Simulation summary

Compound & Space group & System & Functional & Remark & Result & experiment \\
\hline
PtNiGeSi & Pmc21 & (010) surface, 6.0 Å film & MACE-MPA-0 (machine-learned potential) & - & E_surf 1.53 J/m2 & - \\
CoFe & R-3m & (10-10) surface, 5.0 Å film & DFT-PBEsol & doubtful & DOS within ~0.2 eV of EF 1.278 states/eV per atom; spin polarisation of the electronic states near the Fermi level -66.40 % & - \\
C49-titanium disilicide(001) slab & - & 7.1 Å thick film & DFT-PBE & - & workfunction 4.25 eV & TiSi2 (Fddd): work function 3.95 eV \\
orthorhombic NiCoSi2 & Pmc21, orthorhombic & - & SevenNet-0 (machine-learned potential) & - & volume per atom 12.0 Å³/atom & - \\
tetragonal AlPd4RuI2 & I4/mmm, tetragonal & two-dimensional structure, layer count 1 & rev-vdW-DF2 & - & workfunction 4.74 eV & - \\
tetragonal In5P4Sb & I-4m2, tetragonal & - & DFT-PBEsol & - & lowest optical phonon frequency at Γ (imaginary shown as negative) 33.49 cm⁻¹ & - \\
monoclinic CuCo(100) slab & C2/m, monoclinic & 4.0 Å thick film & vdW-DF-cx & - & DOS within ~0.2 eV of EF 0.906 states/eV per atom; spin polarisation of the electronic states near the Fermi level -64.13 %; maximum site-projected spin moment 1.668 μ_B & - \\
Mo (molybdenum) & - & (110) surface, 11.2 Å thick film & WC & doubtful: it includes the strain energy of another functional's geometry & E_surf 3.13 J/m2 & Mo (bcc, Im-3m): mean surface energy 2.2 J/m² \\
Sn3SSe5 & Cm & sheet, 2 layers & r2SCAN+D3(BJ) & - & mean NN distance 2.664 angstrom; thickness between the outermost atoms 9.403 angstrom; avg. interlayer spacing 6.209 angstrom & - \\
beta-silicon nitride & - & neutral missing N atom (site 2 of 2), supercell of 28 atoms & DFT-PBEsol & doubtful & net spin magnetisation per cell 0.219 μ_B; maximum site-projected spin moment 0.032 μ_B & - \\
orthorhombic NiLaSi2(001) slab & Cmcm, orthorhombic & 6.1 Å thick film & DFT (r2SCAN) & - & E_surf 1.42 J/m2 & - \\
monoclinic PbSi2N4 & Cc, monoclinic & - & DFT-PBE & - & theoretical band gap Eg 0.74 eV & - \\
trigonal TiMoS3Te & P3m1, trigonal & Sb substitutional on S (site 1 of 3), 16.7% Sb substitution & DFT (LDA) & doubtful & DOS within ~0.4 eV of EF 0.673 states/eV per atom & - \\
hexagonal MoWSe2Te2 & P-6m2, hexagonal & Sb substitutional on Mo, 1 out of 4 & PET-MAD-S 1.6 (machine-learned potential) & doubtful: it includes the strain energy of another functional's geometry & substitution energy E_sub 3.35 eV & - \\
trigonal Si2CGe(11-20) slab & P3m1, trigonal & 5.2 Å thick film & DFT-PBE & - & workfunction 4.60 eV & - \\
cubic MnSe2 (manganese diselenide) & Pa-3, cubic & (001) surface, 11.6 Å thick film & DFT (r2SCAN) & not the ground state & magnetic moment 1.03 Bohr magnetons per atom & - \\
α-cristobalite germanium dioxide(001) slab & P41212, tetragonal & 10.8 Å thick film & HSE06@PBE & - & E_vac − E_CBM 5.26 eV & - \\
SD-Li2PNO2 & - & C substitutional on N, 12.5% C substitution & DFT (r2SCAN) & - & a-axis lattice constant 8.999 angstrom; length of lattice vector b 5.401 angstrom; lattice parameter c 4.748 angstrom; average distance from the dopant site to its 2 nearest neighbors 1.723 angstrom; volume change per atom 1.147 % & - \\
monoclinic PdCs2I2F4(100) slab & C2/m, monoclinic & 8.8 Å thick film & DFT-PBE & - & E_vac − E_CBM 4.93 eV & - \\
TiCoNi2Al2 & Amm2 & - & PET-OMat-S (machine-learned potential) & - & volume per atom 12.6 Å³/atom & - \\
triclinic Ga9In2YN12 & P1, triclinic & - & DFT (LDA) & - & theoretical largest spacing between adjacent energy levels near the Fermi level 1.149 eV; theoretical highest occupied to lowest unoccupied eigenvalue gap 1.149 eV & - \\
tetragonal MnCd4Te5 & I-4, tetragonal & neutral missing Te atom (next to 4 Cd), supercell of 30 atoms & hybrid DFT (HSE06) & - & theoretical largest spacing between adjacent energy levels near the Fermi level 2.031 eV; theoretical highest occupied to lowest unoccupied eigenvalue gap 2.031 eV; net spin magnetisation per cell 15 μ_B; maximum site-projected spin moment 4.474 μ_B & undoped Cd0.8Mn0.2Te (alloy, F-43m): band gap 1.9 eV (0 K, band-edge photoluminescence) \\
rhombohedral Mg9Te8S & R3m, rhombohedral & dopants far apart & DFT (r2SCAN) & - & pair binding energy (negative = bound) -0.102 eV & - \\
tetragonal TiHfN2(110) slab & P4/mmm, tetragonal & 8.8 Å thick film & RPBE & doubtful: it includes the strain energy of another functional's geometry & E_surf 1.09 J/m2 & - \\
rhombohedral NiAl (nickel monoaluminide) & R-3m, rhombohedral & neutral missing Al atom, biaxial ε∥ = +1.6% in (0001) ({111} in cubic indices), 32 atoms/cell & DFT-PBE & - & average outward relaxation of the first-neighbor shell around the defect -0.025 angstrom; largest displacement magnitude among host-lattice atoms 0.061 angstrom & - \\
hexagonal BN (boron nitride) & P-6m2, hexagonal & - & rVV10 & - & G_Hill 92.80 GPa; E_Hill 226.8 GPa; C11 864.8 GPa; C12 190.6 GPa; C13 -1.11 GPa; C33 36.45 GPa & BN (h-BN, P63/mmc): Young's modulus 84 GPa (ceramic, 298 K); BN (zincblende, F-43m): shear modulus 399 GPa (single crystal, Brillouin scattering) \\
AlSb (aluminum antimonide) & - & (110) surface, 11.0 Å thick film & PBEsol+D3 & - & E_vac − E_VBM 4.73 eV & ionisation energy 5.22 eV (single crystal, (110) face, 2e+17 carriers per cm³, 300 K, p-type, photoemission threshold) \\
orthorhombic Al2Zn & Immm, orthorhombic & - & DFT-PBEsol & - & a-axis lattice constant 2.776 angstrom; length of lattice vector b 3.952 angstrom; lattice parameter c 8.593 angstrom; mass density 4.205 g/cm^3; mean NN distance 2.776 angstrom; shortest interatomic distance 2.776 angstrom & - \\
KRbPd3Te4 & Fdd2 & - & rVV10 & doubtful: it includes the strain energy of another functional's geometry & formation enthalpy -0.53 eV/atom & - \\
trigonal Al3P2As(11-20) slab & P3m1, trigonal & 5.9 Å thick film & RPBE+D3 & - & theoretical band gap Eg 0.41 eV & - \\
orthorhombic Si9C & Imm2, orthorhombic & - & DFT-PBEsol & - & DOS within ~0.2 eV of EF 0.040 states/eV per atom; G_Hill 68.80 GPa; E_Hill 169.1 GPa & - \\
GaInSeTe & - & neutral Se on the Te site in a sheet, 36 atoms per supercell, pure elements as reference & PET-OMAD-S (machine-learned potential) & - & formation enthalpy -0.62 eV & - \\